First-principles data

- CsLiCdS$_2$ (I-4m2): HSE total magnetic moment per atom 0.0 μB/atom
- K$_2$CrF$_4$ (I4/mmm): r²SCAN+U density ρ 3.08 g cm⁻³, energy relative to competing phases 105 meV atom⁻¹
- Ti$_3$Nb$_3$Sb$_2$ (R32): GGA-PBE bulk modulus B$_0$ 144 GPa
- ordered RbMg$_{0.5}$Zn$_{0.5}$F$_3$ (P4/mmm): r²SCAN total magnetic moment per atom 0.0 μB/atom
- Cu$_2$MnFeS$_4$ (Cm): r²SCAN E$_f$ -0.6 eV atom⁻¹
- BaPt$_2$Sb$_2$ (C2/m): r²SCAN density ρ 10.51 g cm⁻³, energy relative to competing phases -35 meV atom⁻¹, cohesive energy of the solid 4.60 eV atom⁻¹, N(E$_F$) 0.50 per eV per atom
- Sr2FeAlO6 (P4/mmm): r²SCAN total magnetic moment per atom 0.0 μB/atom
- calcite-type VBO3 (R-3c): r²SCAN+U largest local moment 1.61 μB, μ$_{0M}$ 0.52 T, energy change from FM to the most stable non-FM ordering 7 meV per magnetic atom; vs experimental value: saturation moment per atom 0.362 μB (single crystal, static magnetisation)
- LaAsTe (P4/nmm): GGA-PBE average volume per atom 29 Å3/atom; vs experimental value: LaAsTe (Pnma): volume 28.05 Å³/atom (153 K, diffraction)
- BaMgZnP$_2$ (P3m1): LAK E$_f$ -1.0 eV atom⁻¹
- CaUF$_6$ (P4$_2$/m): r²SCAN+U E$_f$ -4.1 eV atom⁻¹
- SrCN3H3 (P63/m): GGA-PBE total magnetic moment per atom 0.0 μB/atom
- PtS (P42/mmc): r²SCAN+D4 total magnetic moment per atom 0.0 μB/atom
- PdCl$_2$ (P4$_2$/m): r²SCAN+rVV10 E$_f$ -0.7 eV atom⁻¹; vs experimental value: PdCl2 (phase not stated): formation enthalpy -189.9 kJ/mol, or -0.6561 eV/atom (298 K)
- LaPtIn$_4$ (Pmma): r²SCAN E$_f$ -0.6 eV atom⁻¹
- LiAu$_3$Bi$_3$ (P6$_3$/m): r²SCAN average volume per atom 24 Å3/atom